First-principles data

1. Pb2Si3Ge5 (I-4m2, no. 119): r2SCAN volume 25 Å³/atom
2. Cu2InGaO4 (P-3m1), -1.2% biaxial strain in the (0001) plane: PBE+D4 volume 12 Å³/atom
3. RbAlSiO4 (P63): r2SCAN calculated band gap 5.3 eV
4. LiP2VSe6 (C2, no. 5): HSEsol magnetic moment 0.2 μB/atom
5. NbTi3O8 (niobium titanium oxide) (C2/m, no. 12), biaxially strained by +1.2% in the (100) plane: PBEsol volume 11 Å³/atom
6. SnPbSi6 (tin lead silicide) (R3m, no. 160): PBE (remark: without LO-TO splitting) highest zone-center phonon 430 cm-1
7. LaRu3Si2 (P6/mmm), +1.5% uniaxial strain along [0001]: PBE density of states within about 0.2 eV of the Fermi level 0.917 states/eV per atom, energy relative to the unstrained cell 1.620 meV/atom, uniaxial stress, positive in tension 2.242 GPa
8. HfCo5NiGe6 (hafnium cobalt nickel germanide) (Cmm2, no. 35): SevenNet-l3i5 (machine-learned potential) formation energy -0.3 eV/atom
9. Y-Zr-Ni compound YZrNi4 (F-43m, no. 216), at 15 gigapascals: PBEsol density of states within about 0.2 eV of the Fermi level 0.695 states/eV per atom
10. Hf3Ti5N8 (hafnium titanium nitride) (Pmmm, no. 47): PET-OMAD-S (machine-learned potential) volume 10 Å³/atom
11. β-Ti3Au (Pm-3n, no. 223): r2SCAN volume 16 Å³/atom [observed: volume 16.54 Å³/atom (diffraction)]
12. ZrTiTe4 (zirconium titanium telluride), nanosheet, biaxially strained in plane by -1.2%: PBE energy relative to the unstrained cell 2.817 meV/atom, mean in-plane stress, positive in tension -0.617 N/m